Simulation summary

At the PET-OMAD-S (machine-learned potential) level, trigonal AlInSb2 (space group #156) (ε_[11-20] = +1%, uniaxial) shows a volume of 31.8 Å³/atom. According to DFT-PBE, InGaPAs (space group P3m1) (-1% uniaxial strain along [0001]) has an energy relative to the unstrained structure of 0.993 meV/atom and a uniaxial tensile stress (negative in compression) of -1.214 GPa. According to DFT-PBEsol, InGaAl2Sb4 (space group R3m) (remark: without LO-TO splitting) has a highest-frequency Γ mode without LO–TO splitting of 319 cm-1. According to RPBE, cubic H6PtRb2 (space group #225) (lattice parameters set to Cs2PtH6 values) has an ε_∞ (isotropic average) of 2.506, a directionally averaged long-wavelength refractive index of 1.583 and an optical anisotropy Δn (n_e − n_o) of 0.000. At the Stillinger-Weber (force field) level, orthorhombic SSe2TeZn4 (space group #25) (ε_[100] = +2%, uniaxial) shows an energy relative to the unstrained structure of 2.921 meV/atom and a uniaxial tensile stress (negative in compression) of 1.984 GPa. According to LDA (VWN), a sheet of MoZrTaS6 has a net spin moment of 0.00 μ_B/atom. According to DFT-PBE, cubic NiSb (space group #216) has a volume of 23.1 Å³/atom. Experiment gives NiSb (P63/mmc) a volume of 17.28 Å³/atom (diffraction). According to DFT (LDA), Ba2TiSnO6 (space group P4/mmm) (+1% biaxial strain in the (001) plane) has a volume of 13.2 Å³/atom. According to PET-OMAD-S (machine-learned potential), hexagonal BiCd2 (space group #191) (remark: without LO-TO splitting) has a highest-frequency Γ mode without LO–TO splitting of 126 cm-1. At the DFT-r2SCAN level, tetragonal AuGaO2 (space group #99) (remark: doubtful) shows a near-Fermi-level density of states (DOS, window half-width ≈ 0.2 eV) of 0.269 states/eV per atom. At the DFT-PBEsol level, tetragonal BaO6SrTiZr (space group #84) shows a cell length a of 5.705 angstrom, a lattice constant c of 8.089 angstrom, a crystal density of 5.803 g cm⁻³ and an average nearest-neighbor distance ⟨d_NN⟩ of 2.132 angstrom. According to DFT-PBEsol, trigonal Al3As2Sb (space group #156) ((10-10) in-plane biaxial strain of +1.5%, no out-of-plane cell relaxation) (remark: without LO-TO splitting) has a highest-frequency Γ mode without LO–TO splitting of 353 cm-1.